First-principles data

PBE+D3(BJ) gives ordered In₀.₂₅Ga₀.₇₅Te (space group P3m1) a mean atomic volume of 31.0 Å3/atom. GFN1-xTB (tight binding) predicts that Al2GaP2As (space group P3m1) (-3% biaxial strain in the (10-10) plane) has a mean atomic volume of 21.1 Å3/atom. MACE-MPA-0 (machine-learned potential) gives Hf₂MgO₅ (space group Cmcm) (at a pressure of 5 GPa) a mean atomic volume of 13.1 Å3/atom. PET-OMat-S (machine-learned potential) gives ordered Mg₀.₅Zn₀.₅O (space group Pmn2₁) (under uniaxial strain of +2% in the [010] direction) a mean atomic volume of 12.9 Å3/atom. PBEsol gives SnGe (space group F-43m) a mean atomic volume of 28.5 Å3/atom. LDA gives InCuCs₂Br₆ (space group Fm3̄m) a mean atomic volume of 28.8 Å3/atom. SevenNet-l3i5 (machine-learned potential) predicts that Hf₂PbBaO₆ (space group P4/mmm) has a mean atomic volume of 14.6 Å3/atom. PET-OMat-S (machine-learned potential) predicts that Mo₂WTa₃ (space group Amm2) (under uniaxial strain of -1.5% in the [010] direction) has a mean atomic volume of 16.9 Å3/atom. PBEsol predicts that CdSiCSe (space group P3m1) has a mean atomic volume of 19.6 Å3/atom. SevenNet-0+D3(BJ) (machine-learned potential) gives ScRhLi₂O₄ (space group P3̄m1) (at a pressure of 7.5 GPa) a mean atomic volume of 11.6 Å3/atom. LDA gives L12 titanium trialuminide a mean atomic volume of 15.0 Å3/atom. rigid-ion Morse (force field) gives Ti₂SnO₆ (space group C2) (remark: doubtful) a mean atomic volume of 20.7 Å3/atom. LDA gives RbCaF3 (space group Pm-3m) a mean atomic volume of 16.5 Å3/atom. As measured, RbCaF3 (Pm-3m) has a volume of 17.56 Å³/atom (diffraction). PBEsol gives GaIn₃PAs₃ (space group R3m) (under uniaxial strain of -1.5% in the [112̄0] direction) a mean atomic volume of 26.0 Å3/atom. SevenNet-0 (machine-learned potential) predicts that bcc elemental iron has a mean atomic volume of 11.5 Å3/atom. Experiment gives Fe (Im-3m) a volume of 11.77 Å³/atom (300 K, diffraction). PBE predicts that AlAuAsI (space group R3m) has a mean atomic volume of 28.6 Å3/atom. PET-MAD-S 1.6 (machine-learned potential) predicts that TaBiSr₂O₆ (space group Amm2) (at a pressure of 1.5 GPa) has a mean atomic volume of 16.0 Å3/atom. PET-OMat-S (machine-learned potential) predicts that Cr₃VN₄ (space group Pmmm) (remark: not the ground state) has a mean atomic volume of 8.8 Å3/atom. PET-OMAD-S (machine-learned potential) gives ZrMoN2 (space group P-3m1) a mean atomic volume of 10.8 Å3/atom. SevenNet-0 (machine-learned potential) gives ordered Ta₀.₅Nb₀.₅N (space group P3m1) a mean atomic volume of 13.3 Å3/atom. PBEsol predicts that rock-salt niobium(IV) carbide (space group Fm3̄m) has a mean atomic volume of 11.0 Å3/atom. When it is measured, the volume is 11.16 Å³/atom (diffraction). LDA predicts that orthorhombic tridymite (silicon(IV) oxide) (space group C222₁) has a mean atomic volume of 12.8 Å3/atom. In experiments on it, the volume is 15.08 Å³/atom (diffraction). PBE predicts that SrKCO₃F (space group P6̄m2) (ε_biax = -2% in the (0001) plane) has a mean atomic volume of 16.2 Å3/atom. Experiment gives unstrained SrKCO3F (P-6m2) a volume of 16.07 Å³/atom (293 K, diffraction). PBE+D3(BJ) predicts that gold dioxide (AuO₂) (space group Cmcm) (under uniaxial strain of -0.8% in the [100] direction) has a mean atomic volume of 13.9 Å3/atom. PBE predicts that PbSi₃CGe₃ (space group R3m) (at a pressure of 3 GPa) has a mean atomic volume of 19.9 Å3/atom. CHGNet 0.3.0 (machine-learned potential) predicts that Sn₃PbS₄ (space group R3̄m) (at a pressure of 1.5 GPa) has a mean atomic volume of 24.6 Å3/atom. PBE gives Nb₄Ta₃P₇ (space group C2/m) a mean atomic volume of 16.2 Å3/atom. GFN1-xTB (tight binding) gives ordered Ga₀.₅Al₀.₅As (space group P3m1) (at a pressure of 1.5 GPa) a mean atomic volume of 22.3 Å3/atom. PBE+U gives Ni₂SeO₄ (space group P4₁22) a mean atomic volume of 11.6 Å3/atom. r2SCAN+rVV10 predicts that ThLi₂N₂ (space group P3̄) (at a pressure of 9 GPa) has a mean atomic volume of 12.1 Å3/atom. Experimentally, ThLi2N2 (P-3) at ambient pressure has a volume of 13.11 Å³/atom (diffraction). GFN1-xTB (tight binding) gives 4H-Ge (space group P63/mmc) (at 3 GPa) a mean atomic volume of 23.5 Å3/atom. When Ge (Fd-3m) at ambient pressure is measured, the volume is 22.63 Å³/atom (298 K, diffraction). LDA gives SnGe2SeTe2 (space group P-3m1) a mean atomic volume of 25.5 Å3/atom.